DFT results

When BiSH [P4/nmm] is calculated with revPBE, the hole mass (harmonic mean over directions) is 0.507 m_e.
When As3 Ga1 In4 P2 [Imm2] (under biaxial strain of +1% in the (100) plane) is calculated with DFT-PBE, the longest distance from In to its first shell of neighbours is 2.676 Å and the strain normal to the (100) plane is -0.605 %.
As measured, WN (P-6m2) has a bulk modulus of 342 GPa (powder, hydrostatic volume compression). We ran DFT-PBEsol on WN (tungsten mononitride) [P6$_{3}$/mmc] and found that its bulk modulus is 409 GPa.
We ran DFT-PBE on ZrCrS2 [Pmm2] (on the lattice of ZrWS2) and found that its net moment is 0.54 μB/atom.
In experiments on unstrained As4S3Se3 (amorphous), the density is 3.92 g/cm³. We ran PBE+D3(BJ) on As4S3Se3 [Cm] (-1.5% biaxial strain in the (100) plane) and found that its lattice constant a is 13.18 Å, its lattice constant b is 3.608 Å, its lattice constant c is 8.973 Å, its density is 4.948 g/cm³, its mean distance to the nearest neighbour is 2.451 Å and its shortest distance from As to its first shell of neighbours is 2.307 Å.
We ran DFT-PBE on Al1 N4 Y3 [R-3m] and found that its density is 5.498 g/cm³, its mean distance to the nearest neighbour is 2.344 Å, its lattice constant a is 3.359 Å, its lattice constant c is 32.44 Å and its mean distance from the Al site to its 6 nearest neighbours is 2.237 Å.
When Cu1 Ga1 S1 Te1 [Aem2] is calculated with DFT-PBEsol, the density is 5.389 g/cm³, the mean distance to the nearest neighbour is 2.378 Å, the lattice constant a is 7.997 Å, the lattice constant b is 7.967 Å and the lattice constant c is 11.33 Å.
We ran LAK on Al1 Ga1 In2 O6 [Cm] (under biaxial strain of -2% in the (001) plane) and found that its mean electron mass is 0.27 m_e.
As measured, Ba2BiSbO6 (C2/m) has a volume of 15.54 Å³/atom (diffraction). We ran DFT-r2SCAN on monoclinic Ba$_{2}$BiSbO$_{6}$ and found that its volume is 15.7 Å³/atom.
In experiments on unstrained Ge2 N2 O1 (Cmc21), the volume is 13.68 Å³/atom (diffraction). When Ge2 N2 O1 [Cmc2$_{1}$] (under biaxial strain of -2% in the (010) plane) is calculated with revPBE+D3(BJ), the volume is 13.2 Å³/atom.
When Cd2 Mg1 Se4 Zn1 [I-4] is calculated with PET-OMat-S (machine-learned potential) (remark: without LO-TO splitting), the top optical phonon is 275 cm-1.
We ran DFT-PBE on Mo2 Ta1 Ti1 [P2/m] and found that its energy of formation is -0.08 eV/atom.
When Ga4 S1 Se2 Te1 [Cm] (under biaxial strain of -2.4% in the (001) plane) is calculated with DFT-PBEsol (remark: doubtful: the gap is so narrow that the bands may be inverted), the mean electron mass is 0.16 m_e.
We ran DFT-PBEsol on C1 Se6 Sn2 [C222] (under 3 GPa) and found that its longest distance from Se to its first shell of neighbours is 2.537 Å and its change in volume is -9.190 %.
Experiment gives unstrained In0.75Ga0.25As (alloy, F-43m) a band gap of 0.57 eV (12 K, band-to-band photoluminescence peak). We ran DFT-HSE06 on ordered In$_{0.75}$Ga$_{0.25}$As [R3m] (under biaxial strain of +0.8% in the (0001) plane) and found that its theoretical band gap is 0.32 eV.
When ZrSnGe4Si2O16 [Cm] (-0.8% uniaxial strain along [001]) is calculated with DFT-r2SCAN, the lattice constant a is 8.926 Å, the lattice constant b is 5.839 Å, the lattice constant c is 9.912 Å, the density is 5.812 g/cm³, the mean distance to the nearest neighbour is 1.860 Å and the shortest distance from Zr to its first shell of neighbours is 2.014 Å.